Calculated properties

PBEsol predicts that beta-tridymite SiO2 [P63/mmc] (+0.8% uniaxial strain along [0001]) (remark: without LO-TO splitting) has a highest-frequency Γ mode without LO–TO splitting of 1234 cm-1. When unstrained SiO2 (rutile (stishovite), P42/mnm) is measured, the highest zone-centre phonon is 967 cm⁻¹ (Raman scattering).